Q: What does PET-OMat-S (machine-learned potential) give for RbLi₂SrSe₄ (I4mm, No. 107) (remark: without LO-TO splitting)?
A: The top optical phonon is 427 cm-1.

Q: What does SevenNet-l3i5 (machine-learned potential) give for Al₂Co (P3̄m1, No. 164) (remark: without LO-TO splitting)?
A: The top optical phonon is 353 cm-1.

Q: What does MACE-MPA-0 (machine-learned potential) give for GeZr₃O₈ (I4/mmm, No. 139) (remark: without LO-TO splitting)?
A: The top optical phonon is 640 cm-1.

Task: estimate the LDA result for WRu (P4/mmm) (remark: without LO-TO splitting).
Answer: top optical phonon 216 cm-1

Task: estimate the PET-OMAD-S (machine-learned potential) result for a nanosheet of C (remark: without LO-TO splitting).
Answer: top optical phonon 1575 cm-1

Task: estimate the SevenNet-l3i5 (machine-learned potential) result for rutile SnO2 (P42/mnm) (remark: without LO-TO splitting).
Answer: top optical phonon 724 cm-1
In experiments on it, the highest zone-centre phonon is 779.2 cm⁻¹ (rutile, powder, Raman).

Task: estimate the MACE-MPA-0 (machine-learned potential) result for α-MoB₂ (+1.5% shear strain between [0001] and [11-20]) (remark: without LO-TO splitting).
Answer: top optical phonon 770 cm-1

Task: estimate the PBEsol result for marcasite RuP₂ (+3% biaxial strain in the (100) plane) (remark: without LO-TO splitting).
Answer: top optical phonon 482 cm-1

Q: What does PET-OMat-S (machine-learned potential) give for Sc₂O₃ (R3̄c, No. 167) (-1% uniaxial strain along [1-100]) (remark: without LO-TO splitting)?
A: The top optical phonon is 627 cm-1.
In experiments on unstrained Sc2O3 (Ia-3), the highest zone-centre phonon is 669 cm⁻¹ (powder, Raman).

Q: What does LDA give for a nanosheet of SnS₂ (+0.75% biaxial strain in its plane) (remark: without LO-TO splitting)?
A: The top optical phonon is 355 cm-1.

Task: estimate the MACE-MPA-0 (machine-learned potential) result for Sc2Hf3C4N (R3m) (remark: without LO-TO splitting).
Answer: top optical phonon 642 cm-1

Task: estimate the PET-MAD-S 1.6 (machine-learned potential) result for ZnSiN2 (Ima2) (remark: without LO-TO splitting).
Answer: top optical phonon 1049 cm-1

Q: What does r2SCAN give for wurtzite GaSb (P6₃mc, No. 186) (remark: without LO-TO splitting)?
A: The top optical phonon is 225 cm-1.
Measurements on GaSb (F-43m) find a highest zone-centre phonon of 226 cm⁻¹ (by Raman scattering, on a bulk sample).

Q: What does MACE-MPA-0 (machine-learned potential) give for Nb₄TaN₅ (I4/mmm, No. 139) (remark: without LO-TO splitting)?
A: The top optical phonon is 555 cm-1.

Task: estimate the PBEsol result for beta-LiAl (Fd3̄m, No. 227) (remark: without LO-TO splitting).
Answer: top optical phonon 368 cm-1

Task: estimate the PET-OMAD-S+D3(BJ) (machine-learned potential) result for BaPbSn₂O₆ (Amm2, No. 38) (+1% biaxial strain in the (001) plane, other dimensions held) (remark: without LO-TO splitting).
Answer: top optical phonon 668 cm-1

Q: What does vdW-DF-cx give for h-BN (remark: without LO-TO splitting)?
A: The top optical phonon is 1386 cm-1.
When it is measured, the highest zone-centre phonon is 1370 cm⁻¹ (hexagonal, Lorentz oscillator parameters from literature infrared data).

Task: estimate the PET-OMat-S (machine-learned potential) result for Ni₅Cd₄Ga (P4/m, No. 83) (remark: without LO-TO splitting).
Answer: top optical phonon 232 cm-1

Q: What does revTPSS give for Ge (remark: without LO-TO splitting)?
A: The top optical phonon is 306 cm-1.
When it is measured, the highest zone-centre phonon is 301 cm⁻¹ (diamond type, Raman scattering).

Task: estimate the PBE+D3(BJ) result for InGaSe₂ (P6₃mc, No. 186) (-1% biaxial strain in the (0001) plane) (remark: without LO-TO splitting).
Answer: top optical phonon 274 cm-1

Task: estimate the PBE result for a nanosheet of MoS₂ (+0.8% uniaxial strain in its plane, at right angles to a shortest lattice vector) (remark: without LO-TO splitting).
Answer: top optical phonon 458 cm-1

Task: estimate the SevenNet-l3i5 (machine-learned potential) result for MgPb₄Se₃Te₂ (Cm, No. 8) (remark: without LO-TO splitting).
Answer: top optical phonon 200 cm-1

Q: What does MACE-MPA-0 (machine-learned potential) give for rock-salt HfC (Fm-3m) (at 15 GPa) (remark: without LO-TO splitting)?
A: The top optical phonon is 436 cm-1.

Q: What does PBE give for hcp Ag (P6₃/mmc, No. 194) (remark: without LO-TO splitting)?
A: The top optical phonon is 168 cm-1.